Computed values

C4H2N10O7 [#7] (under an applied pressure of 1.5 GPa) was studied in HSE06+D3(BJ) (remark: doubtful: the cell isn't fully relaxed), where its volume equals 10 Å³/atom. When C4H2N10O7 (Pc) at ambient pressure is measured, the volume is 10.80 Å³/atom (173 K, diffraction). Within MACE-MPA-0 (machine-learned potential), AgK5O2Te [#123] is found to have a modulus of rigidity (Hill average) of 10.90 GPa, an E_Hill of 28.24 GPa, a C11 of 41.41 GPa, a C12 of 7.83 GPa, a C13 of 15.18 GPa and a C33 of 50.93 GPa. Within MACE-MPA-0 (machine-learned potential), MoTiN2 [#166] is found to have a modulus of rigidity (Hill average) of 114.0 GPa, an E_Hill of 300.9 GPa, a C11 of 444.7 GPa, a C12 of 195.0 GPa, a C13 of 206.5 GPa and a C33 of 398.1 GPa. akimotoite (MgSiO3) [R-3] (-1.5% uniaxial strain along [1-100]) was studied in r²SCAN, where its average electron effective mass equals 0.41 m0. rhombohedral Bi2Se3 [R-3m] (+3% uniaxial strain along [1-100]) was studied in HSE06+D3, where its a-axis lattice constant equals 4.220 angstrom, its unit cell dimension c equals 29.18 angstrom, its density equals 7.387 g/cm³, its mean nearest-neighbor separation equals 2.887 angstrom, its shortest bond length from Bi to its first coordination sphere equals 2.840 angstrom and its first-shell Bi bond distance (max.) equals 3.082 angstrom. Experiment gives unstrained Bi2Se3 (tetradymite, R-3m) a = 4.14, c = 28.7 Å (298 K) and a density of 7.51 g/cm³. AlB2N2P [#156] was studied in RPA@r²SCAN, where its formation energy from the elements equals -0.7 eV atom⁻¹. Within PET-OMat-S (machine-learned potential), GaRuZr4 [#124] is found to have a modulus of rigidity (Hill average) of 23.94 GPa, an E_Hill of 66.57 GPa, a C11 of 147.5 GPa, a C12 of 98.46 GPa, a C13 of 78.86 GPa and a C33 of 117.2 GPa. Within HLE16, NbTaLa2N4O2 [#6] (fixed Y2TaNbN4O2 cell) (remark: doubtful) is found to have an average electron effective mass of 4.90 m0. Within HSE, perovskite strontium ferrate(IV) ((001) in-plane biaxial strain of +2%, no out-of-plane cell relaxation) is found to have a net spin moment of 0.8 μB/atom. Experimentally, unstrained SrFeO3 (Pm-3m) has a saturation moment per atom of 0.7 μB (in a saturating field, 4 K, pulsed-field magnetization along [111]). Within SevenNet-l3i5 (machine-learned potential), Sn3Ag3Y3SrBa2 [#44] ((100) in-plane biaxial strain of -1%) is found to have a volume of 30 Å³/atom. Within HSE, Pt3SSe3Te2 [#8] ((001) in-plane biaxial strain of +1%) is found to have a theoretical band-gap energy of 0.0 eV. Within HSE06+D3(BJ), nickel disulphide [#186] (-1.2% uniaxial strain parallel to [11-20]) is found to have a theoretical band-gap energy of 0.0 eV. In experiments on unstrained NiS2 (pyrite, Pa-3), the band gap is 0.3 eV. Within N12, LiAuMn [#107] (parallel spin configuration) is found to have a volume of 15 Å³/atom. Within PBEsol+D3(BJ), chalcopyrite zinc tin diphosphide [#122] ((001) in-plane biaxial strain of +2%) is found to have a volume of 22 Å³/atom. Within HSE, NaTlO [Pmmn] (remark: doubtful: it relaxed to a cell whose proportions differ from the given one's by over 8%) is found to have a bulk modulus of 19 GPa. Within OFR2, Ti2Mo2S3Te5 [#156] is found to have a theoretical band-gap energy of 0.0 eV. Within HSE, BiCu2In2Sb [#115] (under an applied pressure of 2 GPa) (remark: doubtful: the k-mesh, or the interpolation on it, may be too coarse) is found to have an average DOS within approximately ±0.2 eV of the Fermi level of 0.372 states/eV per atom. Y4Rh3Pt [P4/mmm] (+3% biaxial strain in the (110) plane) was studied in r²SCAN, where its volume equals 21 Å³/atom. Within GGA-PBEsol, WNi5Al4 [P4/mmm] is found to have a formation energy from the elements of -0.5 eV atom⁻¹. Within GW (G0W0 from HSE06), AuRb5O2Se [#123] is found to have a theoretical Eg^dir of 2.898 eV. niobium(II) sulfide [#187] ((0001) in-plane biaxial strain of +2.25%) was studied in HSE, where its theoretical band-gap energy equals 0.0 eV. HfSc5N5 [#12] (under an applied pressure of 9 GPa) was studied in r²SCAN, where its volume equals 12 Å³/atom. Ti4Bi2NaCsO12 [#38] was studied in LAK (remark: doubtful: it includes the strain energy of another functional's geometry), where its formation energy from the elements equals -2.7 eV atom⁻¹. Within PET-MAD-S 1.6 (machine-learned potential), Rh12V3Nb [#229] is found to have a modulus of rigidity (Hill average) of 137.4 GPa, an E_Hill of 345.7 GPa, a C11 of 368.9 GPa, a C12 of 172.8 GPa, a C44 of 172.2 GPa and a Poisson's ratio from the Hill-averaged bulk and shear moduli of 0.258. Within PET-OMat-S (machine-learned potential), Ni2PtCo3W2 [#25] (-0.75% uniaxial strain parallel to [001]) is found to have a volume of 12 Å³/atom. Within r²SCAN, BiPbPO6 [#149] is found to have an average electron effective mass of 0.37 m0. Within DFT-LDA, C6H6F8O6 [#15] (under an applied pressure of 2 GPa) (remark: doubtful) is found to have an average electron effective mass of 3.24 m0. Within DFT-LDA, Mo3C2 [P4/mbm] (remark: doubtful: it includes the strain energy of another functional's geometry) is found to have a formation energy from the elements of 0.2 eV atom⁻¹. In experiments on Mo3C2 (phase not stated), the formation enthalpy is -64 kJ/mol, or -0.133 eV/atom. Within rVV10, Zn2CuPdLa4 [#187] (remark: without LO-TO splitting) is found to have an ω_max(Γ) of 191 cm⁻¹. Within rVV10, C6H2Cl2O4 [#14] ((001) in-plane biaxial strain of -1%) is found to have a harmonic average of the effective mass of holes over crystal directions of 2.735 m0, an energy relative to the unstrained structure of 0.272 meV atom⁻¹ and a mean biaxial stress (tension positive) of -0.372 GPa. Within B3LYP, scandium orthotantalate [#65] (+2% uniaxial strain parallel to [010]) is found to have a theoretical band-gap energy of 4.1 eV. C14H9I [Pnma] (at 1.5 GPa) was studied in HSE06+D3(BJ), where its volume equals 10 Å³/atom. Experimentally, C14H9I (Pnma) at ambient pressure has a volume of 11.48 Å³/atom (293 K, diffraction).